Calculated properties

| Formula | Symmetry | System | Theory | Remark | Result | measured |
|---|---|---|---|---|---|---|
| fluorite-type PbF2(111) surface | - | - | r2SCAN | - | surface energy γ 0.27 J/m^2 | - |
| Ni2In-type BaH2 | - | - | HSE06 | - | calculated smallest direct gap 3.73 eV | - |
| In3SnBr5(010) surface | P-1 | - | r²SCAN+rVV10 | - | surface energy γ 0.19 J/m^2 | - |
| NaInO2 | I4_1/amd | - | DD-r²SCANH with spin-orbit coupling | - | calculated VBM–CBM gap 4.22 eV | NaInO2 (R-3m): band gap 3.9 eV (powder) |
| Pd3Au/Rh(111) surface | - | - | PBE | - | d-band centroid -2.22 eV; minimum energy change for swapping with a second-layer atom 0.59 eV; residual of OH from the linear scaling relationship (LSR) 0.10 eV; overpotential for oxygen electroreduction 0.713 V; HER overpotential η_HER 0.17 V | - |
| Si: silicon with 1 B and 1 C added, in charge state +1, structure 92ebfd | - | - | PBEsol | - | E − E_initial -2.09 eV | - |
| solid solution of 47 mol% GaAs in InAs, Zn-doped at a level of 10^18.5 cm⁻³, grown under hydrogen (10^−1 bar, 850 °C, anion share 1) and thermally annealed at 400 °C | - | - | r²SCAN | - | log10 p (cm^-3) 18.49; log10 of the number of compensating elementary charges per cm³ 16.97; base-10 logarithm of the equilibrium solubility in cm⁻³ 20.14; dopant supersaturation -0.627 eV | - |
| GaAs with 40% GaP, doped with 10^17.15 cm⁻³ Be, grown at 600 °C with anion share 0.4 | - | - | HSE (33% exact exchange) defect energies in mass action | - | log10 p (cm^-3) 17.12; dopant supersaturation -0.586 eV | - |
| CrICl | Pmmn | - | r²SCAN+rVV10 | - | maximum local magnetic moment 3.49 Bohr magnetons; magnetization 0.00 T; min(E_non-FM) − EFM -19 meV per magnetic atom | - |
| CsCuZnS2 | I-4m2 | - | r²SCAN+rVV10 | - | net magnetic moment μ 0.00 μB/atom | - |
| CuTaTc2S4 | P-1 | - | r2SCAN | - | net magnetic moment μ 0.00 μB/atom | - |
| skippenite (Bi2TeSe2) | R-3m | - | HSE06+D3 | - | cell volume per atom 28.9 Å³ per atom | volume 29.43 Å³/atom (diffraction) |
| RaCeN2 | R-3m | - | r2SCAN | - | crystal density 8.38 g/cm³; formation energy with respect to competing phases 38 meV/atom; crystal binding energy relative to isolated atoms 4.84 eV/atom | - |
| NaAl2F7 | Imma | element: Na, temperature: 600, vacancies: 2 | PET-MAD corrected by r²SCAN, by classical dynamics | perhaps an upper limit | log₁₀ of the sodium self-diffusion coefficient (or its upper limit) from molecular dynamics with a DFT-corrected interatomic potential at 600 K with 2% of Na sites vacant -7.14 cm²/s | - |
| Ba3GeO5 | P4/ncc | - | r2SCAN | - | cell volume per atom 17.5 Å³ per atom | - |
| NdMg2Rh | Cmcm | - | r2SCAN | - | crystal density 5.50 g/cm³; formation energy with respect to competing phases 11 meV/atom; N(EF) 0.60 per eV per atom | - |
| BaPdGe3 | I4mm | - | r²SCAN+rVV10 | - | ΔHf -0.61 eV/atom | - |
| B2 VTc | - | - | PBE | - | cell volume per atom 13.8 Å³ per atom | volume 13.77 Å³/atom (diffraction) |
| PbBr2 | P-3m1 | - | r²SCAN+rVV10 | - | cell volume per atom 35.2 Å³ per atom | PbBr2 (Pnma): volume 30.34 Å³/atom (diffraction) |
| CaNd2Pd2 | R-3 | - | r2SCAN | - | cell volume per atom 26.2 Å³ per atom | - |
| InAlS3 | Cmc2_1 | P atom occupying a S lattice site (P_S) | r²SCAN+rVV10, against HSE06's band edges | relaxed again to a b axis 8% shorter than its try's | acceptor energy level EA measured from the top of the valence band 1.22 eV; depth of the defect's deepest level from the nearer band edge 1.22 eV | - |
| RbTa3SnSb4 | P6/mmm | - | r²SCAN+rVV10 | - | net magnetic moment μ 0.00 μB/atom | - |
| PbLa2F2 | P-3m1 | - | r2SCAN | - | net magnetic moment μ 0.00 μB/atom | - |
| CaLaNi4 | P63mc | - | r2SCAN | - | cell volume per atom 15.8 Å³ per atom | - |
| Sr2YSbO6 | C2/m | - | r2SCAN | - | crystal density 5.68 g/cm³; formation energy with respect to competing phases 6 meV/atom; crystal binding energy relative to isolated atoms 5.67 eV/atom | - |
| TbAl2 | Fd-3m | - | r2SCAN | 4f levels left out | calculated VBM–CBM gap 0.00 eV | - |
| Rb2KYF6 | P21/c | - | r2SCAN | - | crystal density 3.47 g/cm³; formation energy with respect to competing phases 5 meV/atom; crystal binding energy relative to isolated atoms 4.75 eV/atom | - |
| CaPb(BO3)2 | R-3 | - | HSE06+D3 | - | ΔHf -2.27 eV/atom | - |
| RaSrO2 | Fd-3m | - | r2SCAN | - | ΔHf -2.70 eV/atom | - |
| BaLaAu2(110) surface | Fm-3m | - | PBE | - | surface energy γ 0.44 J/m^2 | - |
| Heusler Ru2FeSn | - | - | r2SCAN | - | maximum local magnetic moment 3.35 Bohr magnetons; magnetization 0.86 T; absolute value of the spin polarization at EF 8 % | ordered moment 3.16 μB (for Fe, 15 K, neutron powder diffraction), saturation moment per atom 0.825 μB (Heusler, 77 K, in a field of 7 kOe) |
| Y2CAt2 | R-3m | - | HSE06 | - | calculated VBM–CBM gap 0.77 eV | - |